Calculated properties

When Ga2Te3 (space group Imm2, no. 44) is calculated with r2SCAN+rVV10, the net magnetic moment μ is 0.00 μB/atom.
We ran r2SCAN+rVV10 on a (110)-oriented MgAg2SiTe4 surface (space group I-4, no. 82) and found that its surface energy per unit area is 0.52 J/m².
When TiCuBiO4 (space group Aem2, no. 39) is calculated with r2SCAN+rVV10, the cell volume per atom is 12.7 Å^3/atom.
We ran r2SCAN+rVV10 on MoTcBr7 (space group P1) and found that its largest atomic magnetic moment is 1.98 μ_B, its net magnetization is 0.00 T and its magnetic energy difference ΔE = E_other − EFM (lowest-energy other order) is -74 meV per magnetic atom.
We ran HSE06, as a correction to r2SCAN on a (001)-oriented Ta3N3SeS2 surface (space group Pmmn, no. 59) (atoms: as cut, against: water) and found that its E_vac − E_VBM (HSE06) is 6.99 eV and its HSE06 electron affinity is 5.57 eV.
When ordered ScSn0.5Si0.5Se3 (space group P-1, no. 2) is calculated with r2SCAN+rVV10, the E_f is -1.22 eV/atom.
We ran DFT (r2SCAN) on K2NiF4-type RuSr2O4 and found that its cell volume per atom is 13.7 Å^3/atom. In the lab, it shows a volume of 13.75 Å³/atom (diffraction).
When TiTa2O7 (space group Pnna) (no spin) is calculated with r2SCAN+rVV10, the E_f is -3.17 eV/atom.